formula	space group	case	functional	remark	result	experimental value
L12-ordered AgCu$_{3}$	-	-	PBEsol	doubtful: the k-mesh, or the interpolation on it, may be too coarse	D(E) averaged from about 0.2 eV below to about 0.2 eV above E$_{F}$ 0.335 states/eV per atom; average electron speed at the Fermi level 8.786 10⁵ m/s	-
9R-BaRuO$_{3}$	-	-1% equibiaxial strain in (0001)	SevenNet-0 (machine-learned potential)	-	average volume per atom 14.2 Å³/atom	unstrained BaRuO3 (R-3m): volume 13.78 Å³/atom (diffraction)
trigonal Zr$_{2}$PtS$_{2}$Se$_{4}$	P3m1, trigonal	-	r²SCAN+D3(BJ)	-	theoretical density 6.006 g cm⁻³; mean NN distance 2.586 Å; a-axis length 3.717 Å; unit cell dimension c 17.50 Å; Pt-site bond length averaged over the 6 nearest neighbours 2.510 Å	-
rhombohedral Hf$_{2}$GaN	R$\bar{3}$m, rhombohedral	under uniaxial strain of -1% in the [11$\bar{2}$0] direction	optB88-vdW	-	D(E) averaged from about 0.2 eV below to about 0.2 eV above E$_{F}$ 0.346 states/eV per atom; average electron speed at the Fermi level 5.127 10⁵ m/s	-
monoclinic Fe$_{3}$Pd$_{3}$Pt$_{2}$Ni$_{2}$	Pm, monoclinic	+5.4% [100]/[010] shear strain	PBEsol	-	mean NN distance 2.479 Å; minimum first-shell distance around Fe 2.387 Å; longest Fe bond length in the first coordination shell 2.956 Å	-
orthorhombic TiNbCo$_{5}$Pt	Pmm2, orthorhombic	-	PET-OMat-S (machine-learned potential)	-	average volume per atom 12.4 Å³/atom	-
rhombohedral HgCdSTe	R3m, rhombohedral	-	r²SCAN+SOC	-	calculated E$_{g}$ 0.00 eV	-
Mo4GeC2As	P-6m2	-	MACE-MPA-0 (machine-learned potential)	-	single-crystal elastic constant C44 107.8 GPa; ν$_{VRH}$ 0.320; polycrystalline longitudinal sound velocity 6.352 km s⁻¹; polycrystalline transverse sound velocity 3.267 km s⁻¹; Debye characteristic temperature from elastic data 465.8 K	-